We ran PBEsol on Ru<sub>4</sub>CrTa<sub>3</sub> in Im-3m, cubic and found that its volume is 14.9 Å³/atom. When Ni<sub>2</sub>ZrSi<sub>2</sub> in I4/mmm, tetragonal (-1.5% (110) biaxial strain) is calculated with PBEsol (remark: without LO-TO splitting), the highest zone-center phonon frequency is 519 cm-1. When B<sub>2</sub>Al<sub>4</sub>P<sub>3</sub>As<sub>3</sub> in P3m1, trigonal is calculated with r²SCAN+D4, the lowest optical phonon at the zone centre (negative if imaginary) is 50.79 cm⁻¹. We ran HSE06 on TaSn in I4/mmm and found that its calculated band gap is 0.00 eV. We ran PET-OMat-S (machine-learned potential) on TaCu in Pnma and found that its formation energy is 0.19 eV/atom. When Ge5Si2C in P3m1 (-1.5% uniaxial strain along [11-20]) is calculated with r2SCAN, the volume is 19.1 Å³/atom. We ran r²SCAN-L on CaO2 in Immm (at 2.5 GPa) and found that its volume is 12.5 Å³/atom. We ran r2SCAN on GaB<sub>4</sub>N<sub>3</sub>P<sub>2</sub> in Imm2, orthorhombic and found that its volume is 9.4 Å³/atom. We ran r2SCAN on LuBa<sub>2</sub>PO<sub>6</sub> in Fm-3m, cubic (in the Ba<sub>2</sub>LuSbO<sub>6</sub> lattice) and found that its mean distance to the nearest neighbour is 2.107 Å and its mean distance from the P site to its 6 nearest neighbours is 1.824 Å. We ran PBEsol on ZnGdPtGe2 in I-4m2 (remark: without LO-TO splitting) and found that its highest zone-center phonon frequency is 278 cm-1. When Hg<sub>2</sub>Cd<sub>3</sub>Te<sub>5</sub> in Imm2, orthorhombic is calculated with r²SCAN+D3(BJ)-ATM, the mean electron effective mass is 0.04 m_e. We ran DD-r²SCANH on HgLaCsBr<sub>6</sub> in P312, trigonal (at a pressure of 1 GPa) and found that its calculated band gap is 4.51 eV. When In<sub>3</sub>AlZn<sub>2</sub>Ti<sub>6</sub> in I4mm, tetragonal is calculated with PBEsol, the formation energy is -0.24 eV/atom. We ran PBEsol on SrLi<sub>4</sub>As<sub>2</sub> in R-3m, rhombohedral and found that its static dielectric constant is 16.8. When NiCeO<sub>3</sub> in R-3c, rhombohedral is calculated with r2SCAN, the net magnetic moment is 0.40 μB/atom. In the lab, SnTi2 (P63/mmc) shows a volume of 17.81 Å³/atom (diffraction). We ran AM05 on SnTi<sub>2</sub> in P6<sub>3</sub>/mmc, hexagonal and found that its volume is 17.7 Å³/atom.